DFT results

ScCuSi (P63/mmc) by DFT (r2SCAN) -> ΔEf -0.67 eV per atom
As1 Co1 Pd1 (No. 216), lattice fixed to that of RuPdAs by PBEsol+SOC -> net magnetic moment μ 0.05 Bohr magnetons per atom
In1 La2 N1 Sr1 (No. 123) by DFT (PBEsol) (remark: doubtful) -> in-plane Drude plasma frequency 2.486 eV
Mg4SeTe3 (R3m), -1.6% biaxial strain in the (0001) plane by MACE-MPA-0 (machine-learned potential) -> E_strain 3.863 meV/atom, average in-plane stress (tensile positive) -1.228 GPa
Nb1 Ti1 V4 (No. 216) by r²SCAN+SOC -> computed energy gap 0.00 eV
Br4 Hg1 Li2 (No. 121), under 1.5 GPa pressure by DFT (PBEsol) -> minimum optical phonon frequency ω_min at the Γ point (imaginary modes negative) 41.59 1/cm, direction-averaged optical dielectric constant 3.982, long-wavelength index of refraction (isotropic average) 1.995, optical birefringence (extraordinary minus ordinary) -0.049
half-Heusler TiPtSn (No. 216) by DFT (r2SCAN) -> V/N 19.8 Å3/atom; vs observed: volume 19.48 Å³/atom (diffraction)
Ga3Al2AsSb4 (R3m) by hybrid DFT (HSE06) -> V/N 27.9 Å3/atom
Ni6Ga4AlSi (I4/mmm) by DFT (r2SCAN) -> V/N 11.7 Å3/atom
I4 In2 Sr1 (No. 12) by DFT (PBEsol) -> V/N 41.1 Å3/atom
Sc3Tl2InS6 (C2/m) by DFT (PBEsol) -> K0 57 GPa
C2 V3 Zn1 (No. 194) by r²SCAN+rVV10 -> computed energy gap 0.00 eV
Pt3In (Cmmm) by DFT-LDA -> ΔEf -0.30 eV per atom
Cs2 H4 Mg1 (No. 139), +2.4% (100) biaxial strain by DFT (r2SCAN) -> static dielectric constant 10.5
Al1 H1 K1 Sb1 (No. 160), -2% (0001) biaxial strain by M06-2X -> computed energy gap 3.94 eV
ordered In0.2Al0.8Sb (No. 44) by vdW-DF3-opt1 -> computed energy gap 0.86 eV
Au3 Ba2 Pb1 (No. 25) by DFT (PBEsol) -> D_calc 10.38 g/cm^3, mean nearest-neighbour (NN) spacing 2.995 Å, unit cell dimension a 4.112 Å, b-axis length 4.927 Å, cell parameter along the c axis 8.471 Å, average distance from the Pb site to its 3 nearest neighbors 2.837 Å
Al2 Co3 Ta1 (No. 123) by DFT (PBEsol) -> V/N 12.0 Å3/atom
Mg2 Sc1 Sn1 (No. 123), +2.4% (001) biaxial strain by DFT (PBEsol) -> computed energy gap 0.00 eV
Ac1 Cs1 Se1 Te1 (No. 160) by DFT (r2SCAN) -> static dielectric constant 11.0
As4 Ga2 Mg1 Sn1 (No. 121) by PET-MAD-S 1.6 (machine-learned potential) -> V/N 25.2 Å3/atom
B2 Ru1 Ti2 (No. 127) by DFT (PBEsol) -> mean density of states in a window of roughly ±0.2 eV centred on EF 0.201 states/eV per atom
Fr2Li3I2Br3 (C2/m) by hybrid DFT (HSE06) -> V/N 36.1 Å3/atom
Na1 Sb1 Te2 (No. 99) by DFT (r2SCAN) (remark: doubtful: the gap is so narrow that the bands may be inverted) -> hole eff. mass (directional harmonic avg.) 0.065 m_0